Benchmark for La6FeBr10 (P41)

Volume
- calculated, r2SCAN+rVV10: 30.06 Å³/atom
- experiment: 30.09 Å³/atom (293 K, diffraction)